DFT-r2SCAN gives a (021)-oriented K3Au4 surface in Cmcm, #63 an electron work function of 2.2 eV.
the study of adsorption in HSE06+D4 (starting from r2SCAN's structures) gives a (112)-oriented Pd5AlP surface in P4/mmm, #123 an E_ads(H) from HSE06+D4 of -0.88 eV, an E_ads(S) from HSE06+D4 of -1.59 eV and a HSE06-D4 adsorption energy of H relative to that of S of 0.71 eV.
DFT-r2SCAN predicts that a (001)-oriented θ-CuGa2 surface has a surface energy of 1.1 J/m^2.
DFT-r2SCAN predicts that La2ScSi2 in P4/mbm, #127 has a density of 4.93 g/cm3, an energy relative to competing phases of 16 meV atom⁻¹, a cohesive energy of the solid of 4.99 eV per atom and an electronic DOS g(EF) of 0.75 per eV per atom.
r2SCAN+rVV10 gives the (102) surface of BaBiSb in P21/m a surface energy of 0.6 J/m^2.
DFT-HSE06 gives Ge8Se7S in P-1, #2 a calculated E_gap with SO coupling of 1.39 eV.
DFT-r2SCAN predicts that EuPd2Al in Pnma, #62 (remark: the magnetic order is undecided) has a largest atomic magnetic moment of 6.73 Bohr magnetons, a volume magnetization μ0M of 1.05 T, an abs((N_↑ − N_↓)/(N_↑ + N_↓)) at EF of 38 % and an energy of the lowest non-ferromagnetic order relative to the ferromagnetic state of 2 meV per magnetic atom.
G0W0 with spin-orbit coupling predicts that Li2Y2B2TeO10 in P2_1/c, #14 has a calculated band gap Eg of 6.4 eV.
DFT-r2SCAN predicts that wurtzite-stannite Cu2CdGeS4 in Pmn21 has a calculated band gap Eg of 0.8 eV. As measured, Cu2CdGeS4 (Pmn21) has a band gap of 2.05 eV (orthorhombic wurtzite-like, quoted from earlier experiment).
DFT-r2SCAN gives ScNi3Pt4 in I4/mmm a largest atomic magnetic moment of 0.96 Bohr magnetons, a volume magnetization μ0M of 0.33 T, an abs((N_↑ − N_↓)/(N_↑ + N_↓)) at EF of 50 % and an energy of the lowest non-ferromagnetic order relative to the ferromagnetic state of 28 meV per magnetic atom.
r2SCAN+D4 predicts that NbTe5 in Cmcm, #63 has a total magnetic moment per atom of 0.0 μ_B/atom.
DFT-r2SCAN gives BiMg2O4 in Fd-3m, #227 (non-spin-polarized) a V/N of 12 Å³ per atom.
DFT-r2SCAN predicts that the (112) surface of WBe12 in I4/mmm has a surface energy of 2.6 J/m^2.
r2SCAN+rVV10 gives Au2WO4 in P-1, #2 (remark: no self-trapped carrier was found) a self-trapping energy EST of a hole of 0.00 eV.
DFT-r2SCAN predicts that a (107)-oriented Ti3Cu4 surface in I4/mmm, #139 has an electron work function of 4.2 eV.
r2SCAN+rVV10 gives a (131)-oriented Y4HgSe2 surface in Cmcm, #63 a surface energy of 1.1 J/m^2.